DFT results

Compound  Symmetry  System  experiment  Functional  Remark  Result
Ga2SeS  -  sheet  -  DFT-r2SCAN  doubtful  electron affinity 3.77 eV
ordered Mg0.5Zn0.5O  R3m  -  Mg0.5Zn0.5O (alloy): band gap 4.5 eV (film, metastable solid solution)  DFT-HSE06  -  computed band gap 3.39 eV
rhombohedral barium titanate  -  -  volume 12.84 Å³/atom (diffraction)  PET-OMAD-S (machine-learned potential)  -  volume 12.8 Å³ per atom
In3P2As  Imm2  -  -  DFT-PBEsol  doubtful: the gap is so narrow that the bands may be inverted  mean electron effective mass 0.02 electron masses
potassium fluoride  Fm-3m  -  volume 19.11 Å³/atom (diffraction)  DFT-PBEsol  -  volume 18.7 Å³ per atom
(111)-oriented NiAl3 surface  Pm-3m  8.9 Å film  -  MACE-MPA-0 (machine-learned potential)  -  surface energy 0.68 J/m²
(001)-oriented BiCa2 surface  I4/mmm  8.5 Å film  -  PW91  -  electron affinity 2.95 eV
ordered Ga0.5Al0.5N  P3m1  neutral Al monovacancy (site 2 of 3), 48-atom cell  -  DFT-PBEsol  doubtful: the moment doesn't fit the electron count, so bands are partly filled on this k-mesh  net spin moment of the cell 2.692 μB; largest spin moment on one atom 0.425 μB
B2NP  R3m  -  -  HSE03  -  computed band gap 0.80 eV
VHfSe4  C2/m  2D form, 1 layer  -  rev-vdW-DF2  -  computed band gap 0.00 eV
ordered Cd0.5Zn0.5S0.75Te0.25  Pmm2  neutral Zn monovacancy (next to 2 S and 2 Te), 32-atom cell  -  DFT-PBE  -  mean outward shift of the defect site's first shell of neighbours -0.100 Å; largest shift of a host atom 0.273 Å
(010)-oriented W3GeSi5 surface  Fmm2  20.7 Å film  -  DFT-r2SCAN  -  work function 4.25 eV